Computed values

| Compound | Space group | System | Theory | Volume per atom [A^3/atom] | experiment |
|---|---|---|---|---|---|
| SrRh2Ge2 | I4/mmm | - | DFT (PBEsol) | 18.6 | - |
| diamond-cubic Ge | Fd-3m | - | r2SCAN meta-GGA | 22.8 | volume = 22.64 Å³/atom (298 K, diffraction) |
| Zr4CuPd3Al4 | P2/m | - | SevenNet-l3i5 (machine-learned potential) | 17.2 | - |
| MgCsRbCl4 | I4mm | - | optB88-vdW | 30.6 | - |
| Re3WS6Te2 | P3m1 | - | r2SCAN+rVV10 | 19.8 | - |
| Ga3CdIn2Zn2Sr2 | C2 | - | PET-OMat-S (machine-learned potential) | 24.3 | - |
| Ag2B2SeS3 | P1 | - | DFT (PBEsol) | 19.7 | - |
| BeLiP | P63/mmc | - | DFT (PBEsol) | 13.6 | BeLiP (P4/nmm): volume = 13.15 Å³/atom (diffraction) |
| VGa3O7 | R3m | +2% (11-20) biaxial strain | PET-OMat-S (machine-learned potential) | 12.7 | - |
| AuTa3 | P4/mmm | - | MS2 | 17.4 | AuTa3 (Pm-3n): volume = 17.78 Å³/atom (diffraction) |
| lithium aluminum disulfide (LiAlS2) | I-42d | - | PET-OMat-S+D3(BJ) (machine-learned potential) | 19.1 | - |
| La3As2Te | Immm | - | HISS | 30.9 | - |